Simulation summary

Formula, Space group, Case, Functional, Remark, Theoretical VBM–CBM gap [eV], measured
orthorhombic LiAgS, Cmcm, "(100)-oriented surface, 6.8-Å-thick slab", HSE06@PBE, -, 3.03, -
Al3PAs2, P3m1, "(11-20) surface, 6.0 Å film", PBE0@PBE, -, 1.68, -
tetragonal CuLiS, P42/mmc, "(101)-oriented surface, 6.4-Å-thick slab", r2SCAN, -, 1.23, "CuLiS (phase not stated): optical gap = 2.0 eV (assuming indirect transition, sputtered film, optical transmission and reflection)"
monoclinic FeAsS, P21/c, "(010)-oriented surface, 8.4-Å-thick slab", PBEsol, doubtful, 0.00, bulk FeAsS (P21/c): band gap = 0.78 eV
2H-VTe2, P63/mmc, "sheet, 4 layers", rev-vdW-DF2, -, 0.00, -
In2Te5, Cmc21, -, PBE0@PBE, -, 1.88, -
η2-CuAl, C2/m, "(100)-oriented surface, 15.9-Å-thick slab", PBEsol, -, 0.00, "bulk CuAl (C2/m): band gap = 0 eV (metallic, no gap)"
monoclinic MgCN2, C2/m, -, PBE0@PBE, -, 5.80, -
monoclinic Ag5PS4ICl, Pm, -, HSE06@PBE, -, 2.28, -
4H-SiC, P63mc, "(10-10) surface, 10.7 Å film, hydrogen-capped", GLLB-SC, -, 4.14, "bulk SiC (4H, P63mc): band gap = 3.3 eV"
tetragonal CuTi2, I4/mmm, "(001)-oriented surface, 10.6-Å-thick slab", PBEsol, -, 0.00, -
monoclinic Sn2TiZrS8, P2, -, LDA, -, 0.00, -
CaZrSb2, R-3m, "(11-20) surface, 4.2 Å film", PBE, -, 0.87, -
monoclinic ordered Hf0.5Zr0.5S2, P2/m, "two-dimensional crystal, 2L", r2SCAN, -, 1.35, -
stishovite (SiO2), P42/mnm, "(001)-oriented surface, 6.7-Å-thick slab", LDA, -, 2.30, "bulk SiO2 (P42/mnm): optical gap = 8.75 eV (single crystal, 290 K, optical absorption threshold)"
tetragonal AgTi, P4/nmm, "(110)-oriented surface, 4.0-Å-thick slab", WC, -, 0.00, -
tetragonal SnZrSrBaO6, I4/mmm, -, PBE0+D3(BJ), -, 4.99, -
hexagonal Sn3CuZr5, P63/mcm, -, PBEsol, -, 0.00, -
monoclinic InAl5P6, Cm, -, SCAN, -, 1.90, -
orthorhombic ordered Sn0.5Ge0.5O2, Cmmm, "(010)-oriented surface, 6.6-Å-thick slab", HSE06@PBE, -, 2.87, -
diamond cubic Si, -, "(110)-oriented surface, H-capped slab of thickness 15.5 Å", PBEsol, -, 0.78, "bulk Si (diamond structure, Fd-3m): band gap = 1.12 eV"
orthorhombic PbGeSSe, Pmn21, "(100)-oriented surface, 6.1-Å-thick slab", LDA, -, 0.43, -
rock salt MnO, -, "(001)-oriented surface, 8.7-Å-thick slab", optB88-vdW, not the ground state, 0.00, "bulk MnO (manganosite, Fm-3m): band gap = 3.6 eV"
orthorhombic BC2N, P2221, "(110)-oriented surface, 12.8-Å-thick slab", HSE06@PBE, "doubtful: the step to a band edge, which was taken from another method's bands, may not hold here", 1.32, bulk BC2N (phase not stated): band gap = 2.0 eV